DFT results

formula	space group	case	functional	remark	result	experiment
tetragonal Cs$_{2}$LiInI$_{6}$	P4/mmm	-	DFT (PBEsol)	-	crystal density 4.656 g cm⁻³; avg. NN distance r$_{NN}$ 3.097 Å; lattice constant a 5.893 Å; unit-cell parameter c 11.80 Å; mean bond length between the In site and its 6 nearest neighbours 2.900 Å	-
In3GaTe4	Cmmm	-	PET-MAD-S 1.6 (machine-learned potential)	-	lowest Γ-point phonon frequency excluding acoustic modes (imaginary reported as negative) 34.12 cm^-1	-
orthorhombic NaLi$_{4}$VO$_{4}$	Pmmn	-	PBE+U	-	E$_{form}$ -2.08 eV per atom	-
Ba2SrWO6	R-3	+1% uniaxial strain along [0001]	r2SCAN meta-GGA	-	cell volume per atom 16.0 Å³/atom	-
orthorhombic Ni$_{3}$AgAl$_{4}$	Cmmm	-	DFT (PBEsol)	-	N(E) within ~0.2 eV of E$_{F}$ 0.326 states/eV per atom	-
B1 magnesium sulphide	-	-	PBEsol0	-	calculated minimum direct band gap 5.415 eV	-
HfZr2Ti2N5	R3m	-0.75% biaxial strain in the (0001) plane	DFT (PBE)	-	N(E) within ~0.2 eV of E$_{F}$ 0.357 states/eV per atom	-
cubic iron arsenide	F-43m	-	DFT (PBEsol)	-	calculated energy band gap 0.00 eV	FeAs (Pnma): band gap 0 eV (metallic, no gap)
cubic YHg	Pm-3m	+2% equibiaxial strain in (001), other strain components zero	vdW-DF-cx	-	N(E) within ~0.2 eV of E$_{F}$ 1.145 states/eV per atom; Fermi velocity averaged over the Fermi surface 3.151 10⁵ m/s; elastic strain energy 10.11 meV per atom; mean in-plane stress σ$_{∥}$ (positive = tensile) 3.188 GPa	-
molybdenum(VI) oxide-II	-	-	HSE06@PBE	-	calculated energy band gap 3.35 eV	MoO3 (α, Pnma): band gap 3.1 eV
InGaTe2	-	sheet	DFT (PBEsol)	-	mean 2D Young's modulus 49.05 N/m	-
cubic calcium chloride	Fm-3m	biaxially strained by +1% in the (001) plane	AM05	without LO-TO splitting	maximum zone-center phonon frequency (no LO-TO splitting) 190 cm^-1	-
Ga3AlP4	P-4m2	-	HSE06@PBE	-	calculated minimum direct band gap 2.273 eV	-
rhombohedral antimony triselenide	R-3m	-	vdW-DF2	without LO-TO splitting	maximum zone-center phonon frequency (no LO-TO splitting) 183 cm^-1	Sb2Se3 (orthorhombic Pbnm, Pnma): highest zone-centre phonon 213.3 cm⁻¹ (single crystal, Raman spectroscopy)
CdZnSSe	P3m1	+0.75% biaxial strain in the (0001) plane	DFT (PBEsol)	-	calculated energy band gap 0.75 eV	Cd0.5Zn0.5S0.5Se0.5 (wurtzite, P63mc): band gap 2.43 eV (film, 300 K, optical transmission)
monoclinic scandium aluminate	C2/m	-	SevenNet-0+D3(BJ) (machine-learned potential)	-	cell volume per atom 11.3 Å³/atom	ScAlO3 (Pnma): volume 9.30 Å³/atom (293 K, diffraction)
orthorhombic gallium tantalate	Cmc2$_{1}$	-	DFT (PBE)	-	cell volume per atom 13.0 Å³/atom	-
rhombohedral Al$_{2}$PAs	R3m	-	DFT (PBEsol)	-	hole effective mass (harmonic mean over directions) 0.279 m0; polycrystalline shear modulus in the Voigt-Reuss-Hill approximation 42.48 GPa; Young's modulus (Voigt–Reuss–Hill average) 108.1 GPa; C11 144.2 GPa; C12 51.22 GPa	-
WO3	Pm-3m	-4.5% uniaxial strain along [001]	GW (G0W0@PBE)	-	calculated minimum direct band gap 2.032 eV	unstrained WO3 (P21/c): smallest direct gap 3.5 eV (direct optical gap, photoelectrochemical)
rhombohedral IGZO	R3m	+2.4% equibiaxial strain in (0001), other strain components zero	DFT (PBEsol)	-	avg. NN distance r$_{NN}$ 2.014 Å; minimum distance from O to its nearest neighbors 1.962 Å; largest O–ligand distance in the first coordination shell 2.232 Å	-
monoclinic SiGeO$_{4}$	P2$_{1}$	biaxially strained by +3% in the (001) plane	RPBE	doubtful	hole effective mass (harmonic mean over directions) 2.916 m0	-
monoclinic HfTiRu$_{2}$O$_{8}$	P2/m	uniaxially strained by +1.2% along [100]	PET-OMAD-S (machine-learned potential)	-	elastic strain energy 0.433 meV per atom; σ (uniaxial, tension positive) 1.287 GPa	-
cubic Y2O3	Ia-3	-	DFT (PBEsol)	-	cell volume per atom 14.6 Å³/atom	volume 14.91 Å³/atom (diffraction)
cubic perovskite STO	-	uniaxially strained by -1.5% along [111]	HSE06 hybrid DFT	-	calculated minimum direct band gap 3.562 eV	unstrained SrTiO3 (perovskite, Pm-3m): smallest direct gap 3.75 eV (ellipsometry)
trigonal SnSSe	P3m1	constrained to the GeSSe lattice	HSEsol	-	calculated energy band gap 0.85 eV	SnSSe (alloy, P-3m1): band gap 1.59 eV (nanostructure, diffuse reflectance)
orthorhombic HgBe$_{3}$S$_{2}$Se$_{2}$	Pmm2	-	PBEsol+D3(BJ)	-	calculated minimum direct band gap 1.437 eV	-
cubic platinum	Fm-3m	-	DFT (PBEsol)	-	N(E) within ~0.2 eV of E$_{F}$ 1.798 states/eV per atom; Fermi velocity averaged over the Fermi surface 4.332 10⁵ m/s; polycrystalline shear modulus in the Voigt-Reuss-Hill approximation 67.75 GPa; Young's modulus (Voigt–Reuss–Hill average) 188.6 GPa; C11 360.8 GPa; C12 254.9 GPa	shear modulus 61.2 GPa (fcc), Young's modulus 170 GPa (fcc, 293 K), C11 347 GPa (fcc), C12 250.7 GPa (fcc, 298 K)
orthorhombic sodium ferrate	Cmcm	biaxially strained by -2.4% in the (001) plane	DFT (PBEsol)	-	net magnetic moment μ 0.29 μB per atom	-
tetragonal KLaRuO$_{4}$	I4mm	-	SevenNet-0 (machine-learned potential)	doubtful: the cell is unstable against strain in DFT	C44 24.79 GPa	-
tetragonal SrAg$_{2}$Si$_{2}$	I4/mmm	external pressure of 4 GPa	DFT (PBE)	-	lattice constant a 4.335 Å; unit-cell parameter c 10.39 Å; crystal density 6.111 g cm⁻³; avg. NN distance r$_{NN}$ 2.621 Å; minimum distance from Ag to its nearest neighbors 2.604 Å; largest Ag–ligand distance in the first coordination shell 2.604 Å	SrAg2Si2 (I4/mmm) at ambient pressure: a = 4.383, c = 10.464 Å (X-ray powder diffraction); SrAg2Si2 (ThCr2Si2 type, I4/mmm) at ambient pressure: density 5.94 g/cm³ (X-ray density, X-ray diffraction)
PbCdSnTe3	Cm	+3% uniaxial strain along [100]	DFT (PBEsol)	-	cell volume per atom 31.0 Å³/atom	-
monoclinic GaAlSb$_{2}$	Cm	uniaxially strained by +0.8% along [001]	DFT-LDA	-	cell volume per atom 28.4 Å³/atom	-